Within hybrid DFT (HSE06), Hg3AsSeBr (P3) is found to have a calculated E_gap of 2.27 eV. Within DFT (r2SCAN), rock-salt HfN is found to have a net spin moment of 0.00 Bohr magnetons per atom. LiRh4SbAs2 (#123) was studied in DFT (r2SCAN), where its modulus of elasticity in shear equals 45 GPa and its elastic modulus equals 122 GPa. Ti2SnO6 (P21/c) was studied in DFT (r2SCAN), where its bulk elastic modulus equals 174 GPa. Ruddlesden-Popper Sr2TiO4 was studied in DFT (r2SCAN), where its bulk elastic modulus equals 139 GPa. CsNaSnO3 (#63) was studied in r2SCAN+rVV10, where its calculated direct band gap equals 2.52 eV. K4Ti2Ta2O11 (#8) was studied in r2SCAN+U, where its net spin moment equals 0.00 Bohr magnetons per atom. TiMn2Pt3Sb3 (Imm2) was studied in r2SCAN+rVV10, where its calculated E_gap equals 0.00 eV. Tl3MnO4 (#173) was studied in r2SCAN+U, where its calculated direct band gap equals 1.71 eV. BaAlH5 (#33) was studied in DFT (r2SCAN), where its formation energy per atom equals -0.44 eV atom⁻¹. Within DFT (r2SCAN), FePt2Cu (#123) is found to have a highest magnetic moment on any atom of 3.50 μB, a volume magnetization μ0M of 0.00 T, a magnitude of the spin polarization at the Fermi level of 0.0 % and an energy by which FM order is favored over the best competing order of -142 meV per magnetic atom. Within DFT (r2SCAN), LaAcNiO4 (Cmc21) is found to have a formation energy per atom of -2.95 eV atom⁻¹. NaCu3S2 (#67) was studied in hybrid DFT (HSE06), where its atomic volume equals 16.7 A^3/atom. Li2Mn(SO4)F2 (#2) was studied in r2SCAN+U, where its calculated E_gap equals 5.08 eV. LiCu3HfTe4 (P-43m) was studied in r2SCAN+rVV10, where its atomic volume equals 25.4 A^3/atom. Within DFT (r2SCAN), Cs2FeCrS4 (#44) (remark: the magnetic order is undecided) is found to have a net spin moment of 0.00 Bohr magnetons per atom. Within DFT (r2SCAN), L12 LuPt3 (without spin polarization) is found to have a ρ of 18.98 g/cc, an E_coh per atom of 6.46 eV atom⁻¹ and a DOS at EF of 0.74 per eV per atom. Within BEEF-vdW against the same structure, CsPbI3 (Cmcm) (compare: structure) (remark: relaxed again to a b axis 6% longer than its try's) is found to have a BEEF-vdW energy relative to the lower-energy structure reported in its trial of 14 meV/atom. Hf4ZrTi (#187) was studied in DFT (r2SCAN), where its ρ equals 11.00 g/cc, its decomposition energy (negative if stable) equals 30 meV/atom, its E_coh per atom equals 5.95 eV atom⁻¹ and its DOS at EF equals 0.67 per eV per atom. PbLuO2F (#62) was studied in r2SCAN+rVV10, where its calculated E_gap equals 3.20 eV. Within DFT-PBEsol, CsGaO2 (#122) is found to have a formation energy per atom of -1.84 eV atom⁻¹. HfIr2Sn2Sb (#156) was studied in DFT (r2SCAN), where its formation energy per atom equals -0.65 eV atom⁻¹. Zr4Sb5 (#193) was studied in r2SCAN+rVV10, where its net spin moment equals 0.00 Bohr magnetons per atom. Rb2Te (#129) was studied in DFT-PBE, where its net spin moment equals 0.00 Bohr magnetons per atom. LiCuO (#139) was studied in hybrid DFT (HSE06), where its calculated E_gap equals 2.29 eV. Within DFT (r2SCAN), Ti4CrBeTe2 (#140) is found to have a calculated E_gap of 0.00 eV. Within r2SCAN+U, Al3MoO6 (#33) is found to have an atomic volume of 9.8 A^3/atom. CsAgCdH4 (#216) was studied in AFQMC on cohesion (with the RPA's size correction), where its AFQMC atomization energy per atom equals 2.01 eV atom⁻¹ and its relative correlation contribution to the cohesive energy equals 37 %. OsBe2 (#189) was studied in DFT (r2SCAN), where its ρ equals 10.63 g/cc, its E_coh per atom equals 5.14 eV atom⁻¹ and its DOS at EF equals 0.346 per eV per atom. Within G0W0 with the Bethe-Salpeter equation (from r2SCAN), NaSr2ScSe4 (#65) is found to have a calculated optical band gap (G0W0-BSE) of 3.20 eV, a lowest direct exciton energy (G0W0+BSE) of 3.20 eV and a calculated electron–hole binding energy counted in the optical gap E_opt of 0.26 eV. Within DFT-PBE, KAlSiO4 (P31c) is found to have an atomic volume of 15.0 A^3/atom. Experiment gives KAlSiO4 (P31c) a volume of 14.32 Å³/atom (diffraction). Within DFT (r2SCAN), MgV2O5 (Cmcm) (bands: r2scan) is found to have a bandwidth of the frontier d states of 1.06 eV, a magnitude of the largest tight-binding hopping matrix element of the frontier d bands of 0.102 eV, a dimension of the network formed by the dominant hoppings tij of 2 and a spread of the on-site energies of the frontier d orbitals of 0.00 eV.